Computed values

Crystal  Symmetry  Case  Theory  Remark  Result  experiment
Y4AgAl3  Pmm2  -  PBEsol  -  volume 23.8 Å³/atom  -
triclinic C$_7$H$_7$ClN$_2$O  #2  -  r2SCAN+D3(BJ)  -  bulk modulus 15 GPa  -
WVSTe3  P3m1  on the lattice of WMoSTe3  vdW-DF-cx  -  net moment 0.13 μB/atom  -
orthorhombic GeH$_3$BrClF  #62  -  DD-RSH-CAM  -  calculated smallest direct gap 6.450 eV  -
γ′-Ni3Al  Pm-3m  -  rSCAN  -  density of states within about 0.2 eV of the Fermi level 0.584 states/eV per atom; mean Fermi velocity 3.084 10⁵ m/s; spin polarisation near the Fermi level -63.31 %; largest spin moment on one atom 0.351 μB  ordered moment 0.075 μB (cubic Cu3Au type (L1_2), for Ni, magnetisation)
tetragonal TaVSi$_2$As$_2$  #99  -  PBEsol  -  calculated band gap 0.00 eV  -
HfPd2NiGe2  P-4m2  -  r²SCAN  -  density 10.23 g/cm³; mean distance to the nearest neighbour 2.602 Å; lattice constant a 3.815 Å; lattice constant c 6.634 Å; mean distance from the Hf site to its 12 nearest neighbours 2.761 Å  -
Ca2WInO6  Fm-3m  at 2 GPa  r²SCAN  -  lattice constant a 8.036 Å; density 6.076 g/cm³; mean distance to the nearest neighbour 2.133 Å; shortest distance from O to its first shell of neighbours 1.939 Å; longest distance from O to its first shell of neighbours 2.080 Å; change in volume -1.122 %  -
A15 Mo$_3$Pt  #223  at 10 GPa  LAK  -  volume 15.5 Å³/atom  Mo3Pt (Pm-3n) at ambient pressure: volume 15.50 Å³/atom (diffraction)
hexagonal KPuCO$_5$  #194  -  PBEsol  -  largest spin moment on one atom 2.366 μB  -
cubic MgSrCaFeO$_6$  #216  -  PBEsol+DMFT  -  largest lasting moment of a d shell in the paramagnet 2.654 μB; largest instantaneous moment of a d shell 2.952 μB  -
tetragonal UPS  #129  -  PBEsol  -  energy of formation -1.20 eV/atom  -
monoclinic TiNi$_3$Si$_2$  #12  -  HSE06  -  energy of formation -0.63 eV/atom  -
Ca2Ni4AgSn3  P-4m2  -  PBEsol  without LO-TO splitting  top optical phonon 245 cm-1  -
Na3Mn2BiO6  C2  -  rMS-RPBEl  -  largest spin moment on one atom 3.614 μB  -
ZrS3  P21/m  +2.25% shear strain between [001] and [010]  HSE06+D3  -  mean electron mass 0.70 m_e  -